When a neutral W vacancy (next to 6 S) in WSSe [P-6m2] (24-atom cell) is calculated with HSE06 hybrid DFT, the largest spin moment on one atom is 0.000 μB.
We ran PW91 on the (110) surface of elpasolite CrKRb2F6 (12.7 Å slab) and found that its largest spin moment on one atom is 2.770 μB.
When ferrous aluminate [Fd-3m] is calculated with GGA-PBE, the largest spin moment on one atom is 3.480 μB.
When chromium silicon tritelluride [R-3] is calculated with r2SCAN+D3(BJ), the largest spin moment on one atom is 3.317 μB. In experiments on it, the ordered moment is 2.8 μB (rhombohedral van der Waals layered, single crystal, for Cr, 2 K, isothermal magnetization).
We ran PW91 on an isolated sheet of CrSnTe3 and found that its largest spin moment on one atom is 3.444 μB.
We ran r2SCAN meta-GGA on a neutral Si vacancy (site 2 of 3) in open-framework elemental silicon (Si24) (periodic cell with 36 atoms) and found that its largest spin moment on one atom is 0.207 μB.
When a N atom occupying an O lattice site in MgSrBaTeO6 [F-43m] (8.33% N substitution) is calculated with GGA-PBEsol (remark: doubtful), the largest spin moment on one atom is 0.510 μB.
When double perovskite OsLiBa2O6 is calculated with HSE06 hybrid DFT, the largest spin moment on one atom is 0.009 μB.
We ran HSE03 on manganese monotelluride [P-3m1] and found that its largest spin moment on one atom is 4.338 μB. Experiment gives MnTe (NiAs type, P63/mmc) an ordered moment of 5 μB (for Mn).
When a neutral Ga antisite on the Ta site in TaGaC2 [R3m] (periodic cell with 28 atoms) is calculated with GGA-PBEsol, the largest spin moment on one atom is 0.001 μB.
When the (001) surface of nickel tungsten oxide [P2/c] (4.9 Å slab) is calculated with r2SCAN meta-GGA, the largest spin moment on one atom is 1.657 μB.
When Al12In6CN17 [Cm] is calculated with GGA-PBE, the largest spin moment on one atom is 0.265 μB.